DFT results

According to SevenNet-0+D3(BJ) (machine-learned potential), Sr₄ZrTi₃O₁₂ (Im3̄m) has a bulk modulus K of 172 GPa.
According to SevenNet-0+D3(BJ) (machine-learned potential), GaInSb2 (P3m1) has a bulk modulus K of 42 GPa.
At the PBE level, IrCoGeSi (P21) shows a bulk modulus K of 157 GPa.
At the PET-OMAD-S (machine-learned potential) level, Sb₂PS₂ (C2/m) shows a bulk modulus K of 36 GPa.
When BP (F-43m) is measured, the bulk modulus is 173 GPa (zinc blende, elastic measurements). At the PET-OMAD-S (machine-learned potential) level, zinc-blende boron phosphide (F4̄3m) shows a bulk modulus K of 159 GPa.
According to GFN1-xTB (tight binding), Co₂PtNi₃Si₆ (Pm) has a bulk modulus K of 120 GPa.
According to PET-MAD-S 1.6 (machine-learned potential), CuAu-ordered AlInAs₂ has a bulk modulus K of 63 GPa.
According to PBEsol, WIrO₄ (Cmmm) has a bulk modulus K of 293 GPa.
At the MACE-MPA-0+D3(BJ) (machine-learned potential) level, K₂Sn₂AsSb (P3m1) shows a bulk modulus K of 30 GPa.
At the r²SCAN level, MoW₂O₉ (Cmmm) shows a bulk modulus K of 188 GPa.
At the r2SCAN+rVV10 level, SrBi₂O₆ (P3̄1m) shows a bulk modulus K of 86 GPa.
At the GFN1-xTB (tight binding) level, InGa4P2As3 (R3m) shows a bulk modulus K of 63 GPa.
According to MACE-MPA-0 (machine-learned potential), TaNb3V2N6 (P3m1) has a bulk modulus K of 331 GPa.
According to PBEsol, Cs₄Br₃Cl (Im3̄m) has a bulk modulus K of 16 GPa.
In experiments on LiNbO3 (R3c), the bulk modulus is 112 GPa. At the r²SCAN level, ferroelectric lithium niobate shows a bulk modulus K of 117 GPa.
According to r²SCAN, Ti2Ru2IrRhAl2 (I4mm) has a bulk modulus K of 230 GPa.
At the MACE-MPA-0 (machine-learned potential) level, BaCaRu2O6 (Fm-3m) shows a bulk modulus K of 168 GPa.
At the PBE+D3(BJ) level, Ga₄TeSe₃ (P3m1) shows a bulk modulus K of 30 GPa.
At the PBEsol level, PdNiGaAl (P4mm) shows a bulk modulus K of 172 GPa.
According to MACE-MPA-0 (machine-learned potential), InAl₆P₅As₂ (Imm2) has a bulk modulus K of 88 GPa.
According to GFN1-xTB (tight binding), Al₂AsP (P4/mmm) has a bulk modulus K of 90 GPa.
According to PET-OMAD-S (machine-learned potential), InGaPAs (Pm) has a bulk modulus K of 64 GPa.
At the SevenNet-l3i5 (machine-learned potential) level, TaNbMo2Ir4Si4 (Pm) shows a bulk modulus K of 225 GPa.
At the PBE level, K2NiF4-type cesium tetrachlorocadmate shows a bulk modulus K of 17 GPa.